Calculated properties

Compound & Symmetry & System & Method & Remark & Result & lab value \\
\hline
InGa3PAs3 & R3m & +2% uniaxial strain along [1-100] & DFT (PBEsol) & - & E(ε) − E(0) 2.861 meV atom⁻¹; uniaxial stress σ (positive in tension) 1.979 GPa & - \\
PdTl2Cl6 & Fm-3m & - & DFT-LDA & - & electron effective mass 0.58 m0 & - \\
trigonal Pt3Se4Te2 & P3m1, trigonal & under uniaxial strain of +1.6% in the [11-20] direction & DFT-LDA & - & DOS within ~0.2 eV of EF 0.343 states/eV per atom & - \\
Be2RuH6 & Fm-3m & - & BLYP & - & hole effective mass (harmonic mean over directions) 0.524 m0 & - \\
tetragonal Y3Pd2Zn & P4/mmm, tetragonal & - & r2SCAN meta-GGA & - & unit-cell parameter a 3.542 angstrom; cell length c 10.41 angstrom; density 6.931 g/cm³; nearest-neighbor distance averaged over all atoms 3.037 angstrom & - \\
AgAuAl2Se4 & I-4 & - & HISS & - & V/N 24.2 A^3/atom & - \\
CsCl-type ZnMn & - & - & DFT (PBEsol) & - & DOS within ~0.2 eV of EF 0.549 states/eV per atom; average vF 3.023 10⁵ m/s; spin polarization P close to the Fermi level -52.51 %; maximum local spin moment 2.815 Bohr magnetons & Mn0.50Zn0.50 (alloy, β1, CsCl type, Pm-3m): ordered moment 3.4 μB (for Mn, canted, total Mn moment, neutron diffraction) \\
orthorhombic SrTlAlTeSe3 & Aem2, orthorhombic & - & DFT (PBEsol) & - & G_VRH 14.09 GPa; Hill Young's modulus EH 36.16 GPa; VRH Poisson's ratio 0.283; aggregate compressional wave velocity VP 2.940 km/s; vt (polycrystal) 1.617 km/s; Debye temperature from elastic constants 172.5 K & - \\
cubic SrTiIrGa & F-43m, cubic & - & TM & - & electron effective mass 0.94 m0 & - \\
monoclinic GaAlS2Se & Cm, monoclinic & +1% (100) biaxial strain & QSGW & - & calculated lowest direct band-gap energy E_dir 4.049 eV & - \\
Be2Zn2SeS3 & Cm & - & DFT (PBEsol) & - & hole effective mass (harmonic mean over directions) 0.404 m0; G_VRH 45.14 GPa; Hill Young's modulus EH 114.6 GPa; ω_max(Γ) of the simulation cell 568.8 cm^-1; ΔH_mix relative to BeZnSe2 (Cm) and BeZnS2 (Cm) 5.062 meV atom⁻¹; VRH Poisson's ratio 0.270 & - \\
rhombohedral Ag3AuSe2 & R-3m, rhombohedral & - & DFT (PBEsol) & - & V/N 28.1 A^3/atom & Ag3AuSe2 (I4132): volume 20.52 Å³/atom (diffraction) \\
monoclinic Cu2Ga2SeTe3 & C2, monoclinic & -3.6% (001) biaxial strain & DFT (PBEsol) & - & lowest Γ-point phonon frequency excluding acoustic modes (imaginary reported as negative) 52.23 cm^-1 & - \\
orthorhombic BaMg2O3 & Immm, orthorhombic & - & DFT (PBEsol) & - & lowest Γ-point phonon frequency excluding acoustic modes (imaginary reported as negative) 106.6 cm^-1; average κL at 300 K 9.142 W m-1 K-1; average lattice thermal conductivity of the isotopically pure crystal at 300 K 9.316 W m-1 K-1 & - \\
cubic Ta3Ga & Pm-3n, cubic & - & SCAN & - & V/N 16.8 A^3/atom & - \\
monoclinic YInGe2O7 & C2, monoclinic & +1% (001) biaxial strain & r2SCAN meta-GGA & without LO-TO splitting & maximum zone-center phonon frequency (no LO-TO splitting) 907 cm^-1 & - \\